Computed values

Compound; Space group; experiment; Method; Result
Rb2SiOS2; C2/m, monoclinic; -; r2SCAN+rVV10 shifted to the HSE06 gap; "refractive index at long wavelengths 1.77; electronic permittivity 3.15; refractive index at 589 nm 1.81; birefringence at long wavelengths 0.158; birefringence at 589 nm 0.180; Abbe number 29"
La2Cu3Ga5; P-4m2, tetragonal; -; r2SCAN meta-GGA; "permittivity at 633 nm (ε1) -5.5; permittivity at 633 nm (ε2) 32"
Y2Ni3PdSi4; P-4m2, tetragonal; -; r2SCAN meta-GGA; "elastic constant (C11) 248 GPa; elastic constant (C12) 71.4 GPa; elastic constant (C13) 116 GPa; elastic constant (C33) 236 GPa; elastic constant (C44) 91.5 GPa; elastic constant (C66) 50.0 GPa"
CsV2P5O16; Pc; -; r2SCAN+U; "electrons per atom (filled shells, O 2p) 4.9; band centre from the valence band top (filled shells, O 2p) -4.70 eV"
K3Ag2O4; Cmcm, orthorhombic; -; r2SCAN meta-GGA; "nearest neighbours (Ag–O) 2.01 Å; nearest neighbours (K–O) 2.62 Å"
C8H5BF3IO4; P-1; volume 12.29 Å³/atom (298 K, diffraction); r2SCAN+rVV10; volume 11.3 Å³/atom
Mg2NiIr5B2; P4/mbm; -; r2SCAN meta-GGA; "nearest neighbours (Ir–B) 2.15 Å; nearest neighbours (Ni–Ir) 2.55 Å; nearest neighbours (Mg–B) 2.59 Å"
HgTe; Pnma, orthorhombic; HgTe (F-43m): hole mass 0.5 m_e, hole mass 0.5 m_e (density-of-states); r2SCAN+rVV10; "hole mass (along b) 0.073 m_e; hole mass (along c) 0.51 m_e; hole mass (along a) 2.4 m_e"
SrCaPdAg; F-43m; -; r2SCAN meta-GGA; "states at the Fermi level per eV per atom of its element (Sr 4d) 0.80; states at the Fermi level per eV per atom of its element (Ca 3d) 0.48; states at the Fermi level per eV per atom of its element (Pd 4d) 0.093; states at the Fermi level per eV per atom of its element (Ag 4d) 0.020"
La3NSe2; C2/c, monoclinic; -; r2SCAN+rVV10; resistivity times mean free path along worst axis 38.7 ×10⁻¹⁶ Ω m²
YPtSn4; Cmcm; -; r2SCAN meta-GGA; formation energy -0.46 eV/atom
YIrIn5; P4/mmm, tetragonal; -; r2SCAN meta-GGA; "colour CIELAB (L*) 80; colour CIELAB (a*) 1; colour CIELAB (b*) 1; colour CIELAB (C*) 2"